Calculated properties

DFT-r2SCAN run on lithium copper rhodium oxide Li3CuRh4O8 in R-3m finished: magnetic moment per atom = 0.00 μB per atom
DFT-r2SCAN run on strontium praseodymium scandium oxide SrPr2Sc2O7 in I4/mmm finished: cell volume per atom = 14.0 Å^3/atom
DFT-r2SCAN run on iridium phosphide IrP2 in P21/c finished: cell volume per atom = 15.3 Å^3/atom
DFT-r2SCAN run on intermetallic Fe3Ni in P42/mmc finished: cell volume per atom = 11.6 Å^3/atom
r²SCAN+U run on lutetium cobalt iridium oxide Lu2CoIrO6 in P21/c finished: ρ_calc = 10.39 g/cm^3, energy relative to competing phases = 52 meV/atom
r²SCAN+rVV10 run on Cu2ZnGeTe4 in I-4 finished: modulus of elasticity in shear = 27 GPa, E-modulus = 70 GPa
rev-vdW-DF2 run on intermetallic KAu in Fm-3m finished: calculated Eg (direct) = 2.27 eV
DFT-PBE run on NaAuO in I4/mmm finished: cell volume per atom = 17.7 Å^3/atom
DFT-HSE06 run on CrB2O6 in I41 finished: calculated Eg (direct) = 4.24 eV
DFT-r2SCAN run on lithium barium tin nitride Li2BaSn2N4 in C2/m finished: cell volume per atom = 13.6 Å^3/atom
a fit to the RPA's screening (on r²SCAN's bands) run on potassium sodium carbide KNaC2 in Pnma finished: screening parameter μ = 1.26 Å⁻¹
TASK run on silver indium gallium sulfide Ag2InGaS4 in I-4 finished: calculated bandgap energy = 2.03 eV
DFT-HSE06 run on lead thorium chloride PbThCl8 in Cm finished: calculated bandgap energy = 4.02 eV
r²SCAN+U run on Mn2O3 in Fdd2 finished: cell volume per atom = 10.1 Å^3/atom [experimental value: Mn2O3 (Ia-3): volume 10.45 Å³/atom (diffraction)]
DFT-r2SCAN run on intermetallic TaOs2Be in Fm-3m finished: heat of formation = -0.25 eV/atom
r²SCAN+U run on KMo2TeF5 in P4/mmm finished: cell volume per atom = 19.3 Å^3/atom